Formula & Space group & System & observed & Method & Remark & Bulk modulus [GPa] \\
\hline
A15 V3As & - & - & - & PBEsol & - & 213 \\
Li4MgZn3As4 & No. 215 & - & - & PBEsol & - & 57 \\
AlB2P2As & I-4m2 & - & - & PBEsol & - & 124 \\
YCd & No. 221 & - & - & PBEsol & - & 64 \\
NbMoN & No. 156 & - & - & PBEsol & - & 254 \\
Li2CuSb & No. 194 & - & - & PET-OMAD-S (machine-learned potential) & - & 45 \\
ZrNi2Ga & No. 225 & constrained to the TiNi2Ga lattice & - & PBEsol & - & 276 \\
Hf2ZrB6 & No. 166 & - & - & PET-OMAD-S (machine-learned potential) & - & 228 \\
TaWVRu & F-43m & - & - & MACE-MPA-0 (machine-learned potential) & - & 291 \\
ZrNbSi2 & No. 166 & - & - & r2SCAN & - & 134 \\
ZrTaSi2 & No. 123 & - & - & MACE-MPA-0 (machine-learned potential) & - & 130 \\
GaAl2PSb2 & No. 8 & - & - & PBEsol & - & 62 \\
Li3Au & No. 225 & - & - & PBEsol & - & 37 \\
AlIn2N2P & No. 119 & - & - & SevenNet-0 (machine-learned potential) & doubtful: it relaxed to a cell whose proportions differ from the given one's by over 8% & 96 \\
c-Si & - & - & bulk modulus = 98 GPa (isothermal) & PBE & - & 89 \\
CuAu-I ordered InGaAs2 & - & - & - & PBEsol & - & 61 \\
NbMo & Pm-3m & 1 + 1 superlattice & - & r2SCAN & - & 225 \\
VTaN2 & Imm2 & - & - & r2SCAN & - & 350 \\
NbW & No. 221 & - & - & PBEsol & - & 252 \\
GaBP2 & No. 156 & - & - & PBEsol & - & 112 \\
CoAl5 & P2/m & - & - & EAM (force field) & - & 92 \\
chalcopyrite-type ZnSnSb2 & - & - & bulk modulus = 52.6 GPa (polycrystal, from pulse-echo speeds of sound extrapolated to zero porosity) & PET-OMAD-S (machine-learned potential) & - & 44 \\
AgMo3 & P4/mmm & - & - & PBEsol & - & 209 \\
B4 ZnO & - & under biaxial strain of -1% in the (0001) plane & unstrained ZnO (P63mc): bulk modulus = 141.4 GPa & PBEsol & - & 153 \\
AgAl & No. 194 & - & - & PBEsol & - & 105 \\
YAlNAs & No. 156 & - & - & MACE-MPA-0 (machine-learned potential) & - & 80 \\
AgAl3 & No. 139 & - & - & EAM (force field) & - & 96 \\
LaMg2Ge2 & No. 164 & - & - & PBEsol & - & 57 \\
hcp Mg & No. 194 & - & bulk modulus = 35.4 GPa (isothermal) & PBE & - & 34 \\
MgZnSSe & No. 156 & - & - & LDA & - & 65 \\
Ga2PN & No. 115 & - & - & PET-OMAD-S (machine-learned potential) & - & 114 \\
Sr2SO & P4/mmm & - & - & PBEsol & - & 64 \\